Mg<sub>4</sub>H<sub>2</sub>O<sub>5</sub> (#164), freestanding sheet, 1L by r2SCAN+rVV10 => CBM depth below vacuum 0.60 eV
InI(001) slab (#63), d<sub>slab</sub> = 7.0 Å by HSE06 hybrid DFT => CBM depth below vacuum 3.23 eV
Al<sub>3</sub>PN<sub>2</sub>(110) slab (#36), d<sub>slab</sub> = 5.0 Å by DFT (PBE) => CBM depth below vacuum 3.91 eV
GeS, freestanding sheet by PBE0@PBE => CBM depth below vacuum 2.77 eV
Ge<sub>2</sub>SSe, point defect In<sub>Ge</sub> (next to 2 S and 1 Se) in a sheet, 1/16 substitution by HSEsol (remark: doubtful) => CBM depth below vacuum 4.32 eV
BiSb<sub>5</sub>Se<sub>3</sub>Te<sub>6</sub> (#8), freestanding sheet, N = 2 layers by revPBE+D3(BJ) => CBM depth below vacuum 4.26 eV
WMo<sub>2</sub>S<sub>6</sub> (#8), freestanding sheet, 1L by DFT-LDA => CBM depth below vacuum 4.41 eV
HfTiO<sub>4</sub>(001) slab (#4), d<sub>slab</sub> = 5.0 Å by DFT (PBEsol) => CBM depth below vacuum 2.04 eV
In6SbAs2P3 (P31m), (10-10) surface, 13.0 Å film by HSE06 hybrid DFT => CBM depth below vacuum 3.84 eV
3C-AlN(110) slab, d<sub>slab</sub> = 9.3 Å by HSE06@PBE => CBM depth below vacuum 2.71 eV [lab value: AlN (wurtzite, P63mc): electron affinity 1.9 eV (298 K)]
Sn<sub>2</sub>SSe(100) slab (#31), d<sub>slab</sub> = 6.2 Å by RPBE => CBM depth below vacuum 4.11 eV
gamma-InSe, freestanding sheet, N = 3 layers by r2SCAN+D4 => CBM depth below vacuum 4.56 eV [lab value: InSe (layered, R3m): electron affinity 4.45 eV (few layers)]
β-ZrNBr, freestanding sheet, 1L by DFT-LDA => CBM depth below vacuum 4.92 eV
Cs2SnI6 (Fm-3m), (111) surface, 20.0 Å film by r2SCAN+D3(BJ)-ATM => CBM depth below vacuum 5.39 eV
Hf<sub>4</sub>ZrSe<sub>10</sub> (#12), freestanding sheet, N = 2 layers by r2SCAN+D3(BJ) => CBM depth below vacuum 5.06 eV
clinopyroxene MgGeO<sub>3</sub>(001) slab (#15), d<sub>slab</sub> = 10.2 Å by vdW-DF2 => CBM depth below vacuum 4.08 eV